At the DFT (r2SCAN) level, calcite (CCaO₃) shows a formation energy of -2.4 eV/atom. Measurements on it find a formation enthalpy of -1208 kJ/mol (298 K).
According to DFT (r2SCAN), Ag₂CdS₃SeSi (Cm, No. 8) has a computed least direct gap of 1.37 eV.
According to hybrid DFT (HSE06), Cl₄Cs₆O (R3̄c, No. 167) has a computed band gap of 3.2 eV.
At the DFT (r2SCAN) level, the neutral Va_N defect in antiperovskite Mg₃NSb (under nitrogen-rich conditions) shows a formation energy of 3.2 eV.
At the DFT (r2SCAN) level, the (101̄3) face of DyPt₂In intermetallic (P6₃/mmc, No. 194) shows a surface energy of 1.3 J/m2.
At the DFT (r2SCAN) level, the (103) surface of TlAgZn2S4 (I-42m) shows a surface energy of 0.5 J/m2.
At the DFT (r2SCAN) level, the (113) face of Ho₂NiAl₈ intermetallic (P4/mmm, No. 123) (NM calculation) shows a surface energy of 1.4 J/m2.
According to band alignment in G0W0 (on r2SCAN's bands), BO₄Ta(101) surface (I4₁/amd, No. 141) has an ionisation energy by G0W0 of 8.51 eV and an electron affinity by G0W0 at the most stable face of 2.83 eV.
According to hybrid DFT (HSE06), Ba₆Mo₃O₁₈Te (R3, No. 146) has a magnetic moment of 0.0 μB/atom.
According to r2SCAN, against HSE06's band edges, interstitial H in triclinic WO3 (P-1) has a formation energy of interstitial H⁺ at the valence-band top, from H2 gas of -2.42 eV.
According to r2SCAN+rVV10, CdSiP2 (P-4m2) (face: (0 0 1)) has a mean surface energy of the equilibrium shape of 0.80 J/m², a share of the equilibrium shape on its main form of face of 61 %, a flatness of the equilibrium shape of 1, an elongation of the equilibrium shape of 1.08, a sphericity of the equilibrium shape of 0.93 and a formation energy of a 5 nm particle of -0.040 eV per atom.
According to hybrid DFT (HSE06), lithium strontium ruthenium oxide (LiSr₃RuO₆) (R3̄c, No. 167) has a computed band gap of 2.9 eV.
At the r2SCAN+rVV10 level, La2Ni2In (Pbam) shows a magnetic moment of 0.0 μB/atom.
At the an independent-particle absorption spectrum (r2SCAN, shifted to HSE06's gap) level, BaFMgP (P4/nmm, No. 129) (gap: HSE06, wavelength: 415, thickness: 500) shows a computed height of the onset of absorption above the band gap of 0.68 eV, a refractive index at 415 nm of 2.77 and a birefringence at 415 nm of 0.155.
According to band alignment in G0W0 (on r2SCAN's bands), the (001) face of thallium dysprosium telluride (TlDyTe₄) (P4/nbm, No. 125) (remark: 4f levels left out) has an ionisation energy by G0W0 of 4.10 eV and an electron affinity by G0W0 of 3.35 eV.
At the DFT (r2SCAN) level, lithium samarium sulfide (LiSmS₂) (I4₁/amd, No. 141) shows a bulk modulus of 54 GPa.
According to r2SCAN+rVV10, Ag (Fm-3m) has a volume of 17 Å³/atom. In the lab, it shows a volume of 17.06 Å³/atom (diffraction).
At the hybrid DFT (HSE06) level, calcium aluminum antimonide (Ca₃AlSb₃) (Pnma, No. 62) shows a formation energy of -1.0 eV/atom.
At the DFT (r2SCAN) level, scandium hafnium nitride (Sc₄HfN₅) (R3̄m, No. 166) shows a density of 6.23 g/cm³, a cohesive energy of 6.81 eV/atom and a states at Fermi level of 0.131 per eV per atom.
At the DFT (r2SCAN) level, Ac6IrO12 (R-3) shows a bulk modulus of 116 GPa.
According to r2SCAN+rVV10, K2BrCl (R-3m) has a density of 2.47 g/cm³, an energy above competing phases of 3 meV/atom and a cohesive energy of 3.29 eV/atom.
According to DFT (r2SCAN), GeO₅Tm₂ (Pnma, No. 62) (remark: 4f levels left out) has a computed band gap of 4.3 eV.
At the DFT (r2SCAN) level, Ca₄Ag₃Zn intermetallic (Pmm2, No. 25) shows a volume of 27 Å³/atom.
At the DFT (r2SCAN) level, LiRhBi₂ intermetallic (P3̄m1, No. 164) shows a volume of 23 Å³/atom.